Calculated properties

## orthorhombic calcium zirconate (Pnma, orthorhombic)
r2SCAN+D3 results
average volume per atom: 12.8 Å³ per atom
observed: volume 12.87 Å³/atom (diffraction)

## chalcopyrite silver gallium sulfide (I-42d, tetragonal)
HSEsol results
remark: without LO-TO splitting
highest Γ-point phonon frequency: 372 cm^-1
observed: highest zone-centre phonon 368.3 cm⁻¹ (E(TO) mode)

## tetragonal bismuth oxychloride
PBE0 results
ΔHf: -1.25 eV per atom
observed: formation enthalpy -369 kJ/mol (tetragonal)

## hcp technetium
HSE06+D3 results
G_iso: 144 GPa
isotropic Young's modulus: 383 GPa
Poisson's ratio (polycrystalline average): 0.327
c11: 592 GPa
c12: 299 GPa
c13: 215 GPa
observed: shear modulus 123 GPa (hcp, polycrystal, 298 K), Young's modulus 322 GPa (hcp, polycrystal, 298 K), Poisson's ratio 0.31 (hcp)

## RuIn3 (P42/mnm, tetragonal)
r2SCANh results
unit-cell parameter a: 7.002 Å
c: 7.270 Å
observed: a = 6.995, c = 7.236 Å (powder X-ray diffraction)

## Na2Ti2As2O (I4/mmm, tetragonal)
r2SCAN0 results
average volume per atom: 18.1 Å³ per atom

## beryllium (P63/mmc, hexagonal)
SCAN results
unit-cell parameter a: 2.269 Å
c: 3.554 Å
observed: a = 2.28, c = 3.58 Å (hcp, 298 K)

## carobbiite (potassium fluoride)
LAK results
unit-cell parameter a: 5.276 Å
observed: a = 5.347 Å (298 K)

## cubic cesium silver bismuth bromide, lattice parameters and atomic positions from r2SCAN+rVV10
LC-ωPBE results
computed lowest direct bandgap: 7.65 eV
observed: Cs2AgBiBr6 (Fm-3m): smallest direct gap 2.5 eV (film, optical absorption)

## lanthanum zirconate (Fd-3m, cubic)
LDA results
bulk modulus: 181 GPa
observed: bulk modulus 168 GPa (powder, synchrotron XRD in a diamond anvil cell)

## A15 trimolybdenum silicide (Pm-3n, cubic)
rev-vdW-DF2 results
ΔHf: -0.30 eV per atom
observed: formation enthalpy -27.82 kcal/mol (298 K)

## ZnSO4·7H2O (P212121, orthorhombic)
revPBE results
ΔHf: -1.00 eV per atom
observed: formation enthalpy -3078.5 kJ/mol for ZnSO4(H2O)7 (goslarite, 298 K)